Calculated properties

- ordered Hf0.75Zr0.25Se2 [P-3m1]: DD-r²SCANH computed band gap 1.2 eV
- LiBaP [P63/mmc]: evGW0@r²SCAN computed band gap 1.8 eV
- TbSF [P4/nmm]: HSE06 hybrid DFT computed band gap 0.0 eV
- Ge4AsP3Se4 [P1]: r2SCAN meta-GGA computed band gap 0.7 eV
- In3P2Bi [I-4m2]: HSE06 hybrid DFT computed band gap 0.0 eV
- BaTa2As2O11 [R-3m], +2.4% isotropic strain within the (11-20) plane: SG4 computed band gap 2.7 eV
- GaAl2BN4 [I-4]: HSE06 hybrid DFT computed band gap 4.4 eV
- Ti6Cd2Cu [Fmmm], +2.25% uniaxial strain along [010], other dimensions held: HISS computed band gap 0.0 eV
- Zn5CdS2Se4 [P1]: HISS+SOC computed band gap 2.8 eV
- Ga2Al3P5 [C2], on the lattice of Ga2Al3As5: HSE06 hybrid DFT computed band gap 2.5 eV
- ordered In2SnTe0.5S0.5 [I-4], at the lattice parameters of Ga4Sn2TeS: HSE06 hybrid DFT computed band gap 1.1 eV
- RhBiS [P213]: TASK computed band gap 0.7 eV
- Al3GaGeAs2Se [Cm]: evGW0@r²SCAN computed band gap 1.9 eV
- Cu2CdGeSSe3 [Cm], at 3 gigapascals: r2SCAN meta-GGA computed band gap 0.4 eV
- Cs2NaInCl6 (cesium sodium indium chloride) [Fm-3m]: M06-HF computed band gap 10.3 eV [experiment: optical gap 4.9 eV (powder, UV-vis absorption)]
- Li2GeSiS4 [Fmm2]: HISS+SOC computed band gap 2.5 eV
- ordered In0.5Al0.5P [P-4m2]: HSE06 hybrid DFT computed band gap 2.1 eV [experiment: In0.5Al0.5P (alloy, F-43m): smallest direct gap 2.69 eV (film, 5 K)]
- Ga3Al3TeSe2S3 [P31m], +1% biaxial strain in the (0001) plane: DFT-LDA computed band gap 1.0 eV
- Pb3SnS4 [Amm2], +1.6% (001) biaxial strain, out-of-plane dimension fixed: DD-RSH-CAM computed band gap 1.5 eV
- CaSiO3 [Imma]: GW (G₀W₀@r²SCAN) computed band gap 6.8 eV
- CaBi2O6 [P-31m]: RS-DDH computed band gap 3.0 eV
- RbBaBi [P4/nmm]: HSE06 hybrid DFT computed band gap 1.0 eV
- ZrMoZn4 [F-43m], -0.5% isotropic strain within the (111) plane: LAK computed band gap 0.0 eV
- AgCu2Pt [I-4m2]: OFR2 computed band gap 0.0 eV
- L12 PtPd3: HISS computed band gap 0.0 eV
- Ba3MgO [Pm-3m], -2% isotropic strain within the (001) plane: SOGGA computed band gap 0.0 eV
- Ti4N [Cmmm]: WC computed band gap 0.0 eV
- MgAgZn4Al6 [C2/m]: DFT-LDA computed band gap 0.0 eV
- NbNi2In [Fm-3m]: DFT (PBEsol) computed band gap 0.0 eV
- Sc2PdLi [Immm]: HSE06 hybrid DFT computed band gap 0.0 eV
- BaZrAs2O8 [P-3]: DD-r²SCANH+SOC computed band gap 7.8 eV
- Ru4ZrGe3 [Im-3m]: HSE06 hybrid DFT computed band gap 0.0 eV